{"formula": "Al3GaN4", "sg": "P-43m", "xc": "WC", "volume [Å³ per atom]": 10.8}
{"formula": "Cs3AuGe4", "sg": "Pmmn", "xc": "DFT-LDA", "volume [Å³ per atom]": 33.3, "measured": "volume = 35.69 Å³/atom (diffraction)"}
{"formula": "ZnSiAsSb", "sg": "R3m", "xc": "DFT (PBEsol)", "volume [Å³ per atom]": 24.3}
{"formula": "ScAlN2", "sg": "R-3m", "xc": "PET-OMAD-S (machine-learned potential)", "volume [Å³ per atom]": 9.7}
{"formula": "LiYS2", "sg": "R-3m", "xc": "DFT (PBEsol)", "volume [Å³ per atom]": 19.6}
{"formula": "Cd3F2Br4", "sg": "I4/mmm", "xc": "DFT (PBEsol)", "volume [Å³ per atom]": 29.7}
{"formula": "Mg3P2", "sg": "P-3m1", "xc": "PET-OMAD-S (machine-learned potential)", "volume [Å³ per atom]": 19.2, "measured": "Mg3P2 (Pn-3m): volume = 20.75 Å³/atom (diffraction)"}
{"formula": "MgCuAg", "sg": "Imma", "xc": "EAM (force field)", "volume [Å³ per atom]": 17.5}
{"formula": "rutile MoO2", "sg": "P42/mnm", "xc": "DFT (PBE)", "volume [Å³ per atom]": 11.6, "measured": "volume = 11.02 Å³/atom (diffraction)"}
{"formula": "W2MoS6", "sg": "Cm", "xc": "PET-OMAD-S+D3(BJ) (machine-learned potential)", "volume [Å³ per atom]": 16.4}
{"formula": "ZrGe2O6", "sg": "C222", "xc": "rigid-ion Morse (force field)", "volume [Å³ per atom]": 20.2}
{"formula": "Ga3Al2InN6", "sg": "P31m", "xc": "DFT (PBEsol)", "volume [Å³ per atom]": 11.6}
{"formula": "CaMgO2", "sg": "P4/mmm", "xc": "rigid-ion Morse (force field)", "volume [Å³ per atom]": 12.0}
{"formula": "PdAuSn8", "sg": "C222", "xc": "SevenNet-0 (machine-learned potential)", "volume [Å³ per atom]": 25.6}
{"formula": "Sc3AlN4", "sg": "Pmmm", "xc": "r2SCAN meta-GGA", "volume [Å³ per atom]": 10.8}
{"formula": "CoNi3H4", "sg": "Pm-3m", "xc": "DFT (PBEsol)", "volume [Å³ per atom]": 6.2}